| Crystal | Space group | System | Theory | Remark | Result | experimental value |
|---|---|---|---|---|---|---|
| NiFe | Pm-3m | - | r2SCAN | - | energy of formation 0.04 eV per atom | - |
| TiWO5 | Amm2 | -2.4% biaxial strain in the (001) plane | PBEsol | - | lattice constant a 3.670 Å; lattice constant b 3.710 Å; lattice constant c 12.94 Å; density 5.877 g/cm³; mean distance to the nearest neighbour 1.850 Å; shortest distance from O to its first shell of neighbours 1.789 Å | - |
| HfZrTi$_2$O$_8$ | C222 | - | HSE03 | - | calculated band gap 3.44 eV | - |
| CaGa$_2$As$_2$ | R$\bar{3}$m | - | PBE | - | density 4.609 g/cm³; mean distance to the nearest neighbour 2.615 Å; lattice constant a 4.036 Å; lattice constant c 25.23 Å; mean distance from the As site to its 3 nearest neighbours 2.552 Å | CaGa2As2 (trigonal): density 4.793 g/cm³ (200 K, calculated from X-ray cell) |
| Cu$_3$Sn | Pmmn | under 9 GPa pressure | MACE-MPA-0 (machine-learned potential) | - | volume 13.5 Å³ per atom | Cu3Sn (Pmmn) at ambient pressure: volume 14.05 Å³/atom (diffraction) |
| LaBiLu2O6 | Pm | - | PBE | - | energy of formation -2.84 eV per atom | - |
| zincblende GaN | - | - | LDA | - | calculated band gap 1.82 eV | band gap 3.3 eV (zincblende, low temperature) |
| AgCuCl$_2$ | R$\bar{3}$m | - | GFN1-xTB (tight binding) | - | shear modulus (Hill average) 16.30 GPa; Young's modulus (Hill average) 45.57 GPa; elastic constant C11 91.07 GPa; elastic constant C12 55.37 GPa; elastic constant C13 72.06 GPa | - |
| Ni$_9$Al$_3$C | P4/mmm | - | PBE | - | net moment 0.00 μB per atom | - |
| stannite Cu$_2$ZnSnS$_4$ | - | - | PBE+D3 | - | energy of formation -0.54 eV per atom | Cu2ZnSnS4 (I-4): formation enthalpy -467.6 kJ/mol, or -0.6058 eV/atom |
| ScAuTi$_2$O$_6$ | I$\bar{4}$2m | - | PBE | - | mean electron mass 0.52 electron masses | - |
| LiVO$_3$ | C2/c | - | PBE+U | - | net moment 0.00 μB per atom | - |
| GaAlN$_2$ | P3m1 | under biaxial strain of -2% in the (0001) plane | PBE | - | mean electron mass 0.25 electron masses | - |
| CoPt$_2$NiSi$_4$ | Pm | under biaxial strain of +4.5% in the (001) plane | LDA | - | density of states within about 0.2 eV of the Fermi level 0.338 states/eV per atom | - |
| Ba$_2$TiTaO$_6$ | P4/mmm | - | r2SCAN | doubtful | density of states within about 0.2 eV of the Fermi level 0.217 states/eV per atom | - |
| YScTa$_2$O$_8$ | P2 | under biaxial strain of +1.6% in the (001) plane | GLLB-SC | - | calculated smallest direct gap 6.914 eV | - |
| MoSeTe | P$\bar{6}$m2 | - | LDA | - | calculated smallest direct gap 0.743 eV | - |
| cubic SrRuO$_3$ | - | - | LDA | - | volume 11.6 Å³ per atom | SrRuO3 (Pnma): volume 12.08 Å³/atom (diffraction) |
| Na$_2$CoPb$_2$ | I4$_1$/amd | - | PBE | - | volume 25.3 Å³ per atom | - |
| CrVO4 | Cmmm | started as Cmmm | HSE06 | - | calculated band gap 0.00 eV | CrVO4 (Cmcm): optical gap 2.62 eV (from a Tauc plot for direct transitions, at room temperature, by optical absorption, on a pressed polycrystalline pellet) |
| LiPtIn2 | Fm-3m | - | rSCAN | - | density of states within about 0.2 eV of the Fermi level 0.231 states/eV per atom; mean Fermi velocity 11.81 10⁵ m/s | - |
| HfTi$_3$O$_8$ | C2/m | - | PBE+rVV10L | doubtful: it includes the strain energy of another functional's geometry | energy of formation -3.22 eV per atom | - |
| Hf$_2$Zr$_2$Si$_3$Ge | Pm | under biaxial strain of -1.2% in the (001) plane | PBEsol | - | volume 17.0 Å³ per atom | - |
| NaSnP | P63mc | +2% biaxial strain in the (10-10) plane | GW (G0W0 from PBE) | - | calculated smallest direct gap 1.379 eV | - |
| SrCaPb$_2$S$_6$ | I$\bar{4}$2m | - | PBEsol | - | volume 26.7 Å³ per atom | - |
| Ag$_3$In$_4$ | I4/mmm | - | MACE-MPA-0 (machine-learned potential) | - | energy of formation 0.01 eV per atom | - |
| GeSi$_4$C$_4$Sn | P3m1 | - | PBE | - | lattice constant a 3.305 Å; lattice constant c 14.20 Å; density 4.348 g/cm³; mean distance to the nearest neighbour 1.965 Å | - |
| Fe$_4$SnGe$_7$ | Amm2 | under biaxial strain of -1% in the (100) plane | PBEsol | - | density of states within about 0.4 eV of the Fermi level 0.577 states/eV per atom; spin polarisation near the Fermi level -32.01 %; largest spin moment on one atom 1.158 μB; energy relative to the unstrained cell 2.858 meV/atom; mean in-plane stress, positive in tension -2.889 GPa | - |
| Ag$_3$Sn | P$\bar{6}$m2 | - | LDA | doubtful | density of states within about 0.2 eV of the Fermi level 0.301 states/eV per atom; mean Fermi velocity 11.01 10⁵ m/s | - |
| S | P3221 | - | LDA | doubtful: it relaxed to a cell whose proportions differ from the given one's by over 8% | calculated band gap 1.33 eV | S (orthorhombic, Fddd): band gap 2.6 eV |
| ferroelectric orthorhombic HfO$_2$ | - | - | SevenNet-0 (machine-learned potential) | - | energy of formation -3.57 eV per atom | HfO2 (monoclinic, P21/c): formation enthalpy -1144.7 kJ/mol (298 K) |
| Ni$_4$Ag$_5$Sn$_3$ | P3m1 | - | PBEsol | - | volume 15.6 Å³ per atom | - |